With PBEsol, we obtain for HfN (P63/mmc) (started as P63/mmc) a volume of 11.4 Å³/atom. Measurements on HfN (Fm-3m) find a volume of 11.53 Å³/atom (diffraction). Calculations on Sn2GeC (P-6m2) with PET-OMAD-S (machine-learned potential) yield a volume of 22.5 Å³/atom. With PET-OMat-S (machine-learned potential), we obtain for the Pt-Ni-Pb compound Pt<sub>2</sub>Ni<sub>3</sub>Pb<sub>4</sub> (P3m1, trigonal) (P = 3 GPa) a volume of 19.0 Å³/atom. Calculations on chalcopyrite-type CuPN<sub>2</sub> (uniaxial [001] strain of -1.6%) with PET-OMat-S (machine-learned potential) yield a volume of 9.7 Å³/atom. Calculations on tin gallium oxide (SnGa<sub>4</sub>O<sub>7</sub>) (Pc, monoclinic) with MACE-MPA-0+D3(BJ) (machine-learned potential) yield a volume of 14.3 Å³/atom. Calculations on the Co-Pd-Cu compound Co<sub>2</sub>Pd<sub>2</sub>Cu (I4mm, tetragonal) with EAM (force field) yield a volume of 12.9 Å³/atom. Calculations on yttrium scandium nitride (YScN<sub>2</sub>) (R-3m, rhombohedral) with TPSS yield a volume of 13.1 Å³/atom. Calculations on the Ta-Mo compound TaMo<sub>8</sub> (I4/mmm, tetragonal) (biaxially strained by +0.5% in the (100) plane) with EAM (force field) yield a volume of 15.9 Å³/atom.